crystal  space group  case  functional  remark  result  expt.
NbSnO$_3$F  Cc, No. 9  -  r2SCAN+rVV10  -  energy of formation -2.58 eV/atom  -
Zn$_3$NaK$_2$P$_3$  P$\bar{6}$2m, No. 189  -  HSE  -  calculated band gap 1.54 eV  -
GaInTeO$_6$  P312, No. 149  -  HSE  -  net moment 0.00 μB/atom  -
BaNb2O6  P-31m  -  rev-vdW-DF2  -  calculated least direct gap 3.62 eV  BaNb2O6 (C2221): band gap 3.84 eV (powder, diffuse reflectance)
Pd$_7$V$_3$PH$_4$  Pmmm, No. 47  -  GGA-PBEsol  -  volume 11.2 Å³/atom  -
RhBe2  Fd-3m  -  anisotropic Eliashberg theory in r2SCAN  -  superconducting temperature by anisotropic Eliashberg theory in r2SCAN 0.4 K  RhBe2 (phase not stated): superconducting temperature 1.37 K
Li2ZrF6  P-31m  -  r²SCAN  -  share of the positive part of the expansion at 300 K that modes with a negative Grüneisen parameter cancel, by r2SCAN 1 %; product of Young's modulus and the square of r2SCAN's mean linear expansion at 300 K 52.9 J/(m³ K²)  -
Hf2ZrS6  P-31m  -  HSE06, on the structure from r2SCAN, of the electrons alone, at long wavelengths  -  refractive index in HSE06 2.565; birefringence in HSE06 0.791  -
AuLiNa  Pnma, No. 62  -  GGA-PBE  -  density 5.91 g/cm³; energy above competing phases 27 meV/atom; cohesive energy 2.26 eV/atom; states at Fermi level 0.28 per eV per atom  -
WTi$_3$C$_4$  P4/mmm, No. 123  -  r²SCAN  -  net moment 0.00 μB/atom  -
Zr3Nb2Si3C  P63/mcm  -  PBEsol, harmonic  -  lowest optical phonon at Γ (negative if imaginary) by PBEsol 137 cm⁻¹; highest phonon at Γ without the LO shift by PBEsol 666 cm⁻¹; lowest phonon among the waves that double the cell (negative if imaginary) by PBEsol 89 cm⁻¹; most imaginary phonon (negative, or 0 if there is none) by PBEsol 0 cm⁻¹; top of the phonon spectrum by PBEsol 673 cm⁻¹; mean phonon frequency by PBEsol 272 cm⁻¹  -
ZrBr4  P21/c  -  r2SCAN+rVV10  -  volume 31.0 Å³/atom  -
thulium oxyselenide  P$\bar{3}$m1, No. 164  -  r²SCAN  4f moments left out  net moment 0.00 μB/atom  -
delta-tantalum nitride  Fm$\bar{3}$m, No. 225  compare: structure  PBEsol against the same structure  -  energy in PBEsol above the lower structure in its try's report 302 meV per atom  -
SrAg  Cmcm  -  GGA-PBE  -  volume 32.2 Å³/atom  SrAg (Pnma): volume 31.64 Å³/atom (diffraction)
Bi$_2$TlRa$_2$  Immm, No. 71  -  r2SCAN+rVV10  -  density 8.64 g/cm³; energy above competing phases 56 meV/atom; cohesive energy 2.91 eV/atom; states at Fermi level 0.18 per eV per atom  -
SrGe$_3$  Pm$\bar{3}$m, No. 221  -  r²SCAN  -  share of sunlight that a flat surface absorbs 18 %; plasmonic quality −ε1/ε2 at 532 nm 1.81; reflectance at 532 nm 84 %; transmittance of daylight through a film 10 nm thick 14 %; contrast of the reflectance between polarisations at 532 nm 0 points  -
MgNa$_2$CsP  P4/nmm, No. 129  -  r2SCAN+rVV10  -  width of the clear window above the lowest plasmon 0.00 eV; width of the hyperbolic range of photon energy 0.49 eV; chroma C* 41; lightness L* 62; redness a* -4; yellowness b* 40  -
YNiSi  Pnma  -  r2SCAN, for the best-conducting or the mean polarisation  above a zero of ε1 at 1.23 eV that is too damped to count  energy of the lowest plasmon for the best-conducting or the mean polarisation 15.90 eV  -
AlLiPo$_2$  P$\bar{4}$m2, No. 115  -  r2SCAN+rVV10  -  volume 32.1 Å³/atom  -
PdCs$_2$H$_2$  I4/mmm, No. 139  -  GGA-PBEsol  -  volume 25.5 Å³/atom  -
Li3SbS3  R3m  -  r²SCAN  -  hydrostatic piezoelectric coefficient 1.8 pC/N; least principal strain coefficient in a field along the polar axis -3.7 pC/N; largest piezoelectric shear coefficient 14.3 pC/N; largest coupling of a shear thickness vibration 3.4 %  -
Au$_2$CsF$_7$  Cc, No. 9  -  at 0 K, LDA  -  largest clamped Pockels coefficient r 4.15 pm/V; largest clamped n³r 17.8 pm/V; largest clamped n³r over the permittivity along the field 3.97 pm/V  -
Na2TiSe3  C2/m  -  HSE  -  calculated band gap 1.54 eV  -